DFT results

- YScN2 [Cmmm]: r²SCAN unit-cell edge length a 4.724 Å, b-axis length 14.07 Å, lattice constant c 4.724 Å, crystal density 5.136 g/cc, ⟨d_NN⟩ 2.294 Å
- Sr5S4Te [No. 87]: PET-MAD-S 1.6 (machine-learned potential) K_0 48 GPa
- SrCaTe2 [R3m]: optB88-vdW average volume per atom 35 A^3/atom
- CaSiO3 [No. 63]: r²SCAN (remark: without LO-TO splitting) highest phonon wavenumber at q = 0 (without LO–TO splitting) 801 cm⁻¹
- Sc2TeS [No. 194], (0001) biaxial strain, ε = -1.2%: GGA-PBEsol phonon contribution to the basal-plane electrical resistivity at 300 K 19.98 μΩ cm, phonon-limited resistivity along the c axis at 300 K 36.45 μΩ cm, λ_ep 0.109, electron mean free path at 300 K 18.82 nm
- TiTaAl4 [No. 38]: GGA-PBEsol density of states within about 0.2 eV of the Fermi energy 0.424 states/eV per atom, isotropic shear modulus μ (Hill approximation) 86.17 GPa, isotropic Young's modulus in the Voigt–Reuss–Hill (VRH) scheme 211.7 GPa, direction-averaged ω_p 4.445 eV, direction-averaged ρλ 13.70 10⁻¹⁶ Ω m², polycrystalline Poisson's ratio ν (Hill average) 0.228
- Li2BaP2 [I4/mmm]: WC average volume per atom 20 A^3/atom
- full-Heusler MnCo2Al, (111) biaxial strain, ε = +2.4%: CHGNet 0.3.0 (machine-learned potential) (remark: without LO-TO splitting) highest phonon wavenumber at q = 0 (without LO–TO splitting) 319 cm⁻¹
- Mg2CdZnTe4 [P-4m2]: GGA-PBEsol (remark: without LO-TO splitting) highest phonon wavenumber at q = 0 (without LO–TO splitting) 288 cm⁻¹
- SbInF6 [R-3]: GGA-PBEsol C33 35.39 GPa, C44 19.80 GPa, polycrystalline Poisson's ratio ν (Hill average) -0.007, polycrystalline longitudinal sound velocity 2.518 km s⁻¹, shear sound speed (polycrystalline) 1.786 km s⁻¹, Debye temperature (elastic) 220.5 K
- Eu3Sn2Se2Te3 [No. 160]: GGA-PBEsol crystal density 6.829 g/cc, ⟨d_NN⟩ 3.071 Å, unit-cell edge length a 4.381 Å, lattice constant c 54.16 Å, average of the 6 shortest interatomic distances from the Eu site 3.102 Å
- Sr4Sb2O [I4mm], +2.4% biaxial strain in the (001) plane: GGA-PBEsol lowest optical-branch frequency at the BZ center (negative for an imaginary mode) 46.18 cm⁻¹
- Ti4ZrS5Se5 [P3m1]: HSE (remark: doubtful: it includes the strain energy of another functional's geometry) formation energy per atom -1.4 eV per atom
- SnGe3Si2N8 [No. 166]: r²SCAN (remark: without LO-TO splitting) highest phonon wavenumber at q = 0 (without LO–TO splitting) 864 cm⁻¹
- A15 V3Ir, ε_[001] = +1.5%, uniaxial: r2SCAN+SOC average volume per atom 14 A^3/atom; vs measured: unstrained V3Ir (Pm-3n): volume 13.70 Å³/atom (diffraction)
- InGa5As5Sb [No. 156]: GFN1-xTB (tight binding) average volume per atom 25 A^3/atom